Sb4SSe3I4 in #6 by PBEsol+D3(BJ) => average electron effective mass 0.30 mₑ
Fe2PtNi in Pmmm by RPBE => density of electronic states g(E) within roughly 0.2 eV on either side of the Fermi level 0.682 states/eV per atom, Fermi velocity averaged over the Fermi surface 4.080 10⁵ m/s, spin polarisation of the electronic states near the Fermi level -54.52 %, maximum atom-resolved spin moment 2.880 Bohr magnetons
Mo by r²SCAN => second-order elastic constant C44 101.8 GPa, VRH Poisson's ratio 0.305, longitudinal sound speed in the polycrystalline material 6.559 km/s, transverse wave speed cT in a polycrystalline solid 3.476 km/s, elastic Debye temperature θD 461.9 K; vs measured: C44 110 GPa (bcc, single crystal, 298 K), Poisson's ratio 0.32, longitudinal speed of sound 6.29 km/s (293 K), transverse speed of sound 3.35 km/s (polycrystal, 295 K), Debye temperature 460 K (calorimetric, low-temperature specific heat)
GaSbCl3I3 in #143 by RPBE+D3 => calculated lowest direct bandgap 1.958 eV
TiPtSi in F-43m, at 16 GPa by GW (G0W0 from PBEsol) => calculated lowest direct bandgap 2.412 eV
IrSi in P213, +1% uniaxial strain along [001], other dimensions held by GGA-PBEsol => average nearest-neighbour interatomic distance 2.467 Å, shortest bond length from Si to its first coordination sphere 2.467 Å, maximum distance from Si to its first-shell neighbors 2.958 Å
YAgSb2 in #129 by GGA-PBEsol => density of electronic states g(E) within roughly 0.2 eV on either side of the Fermi level 0.280 states/eV per atom
Mg2SnGeO6 in #146 by GGA-PBE => second-order elastic constant C13 95.29 GPa, second-order elastic constant C33 285.8 GPa, second-order elastic constant C44 93.59 GPa, VRH Poisson's ratio 0.261, longitudinal sound speed in the polycrystalline material 7.494 km/s, transverse wave speed cT in a polycrystalline solid 4.264 km/s
Ga4PAs3 in #160 by GGA-PBEsol => hole eff. mass (directional harmonic avg.) 0.106 mₑ
PtPdSi2 in #31 by GGA-PBE => density of electronic states g(E) within roughly 0.2 eV on either side of the Fermi level 0.241 states/eV per atom
Mg2Zn2SSe3 in #156, biaxially strained by -1% in the (0001) plane by GGA-PBEsol => (0001) out-of-plane strain 0.773 %
AuPb4 in #68, relaxed from Aea2 by SevenNet-l3i5 (machine-learned potential) => E_f -0.1 eV/atom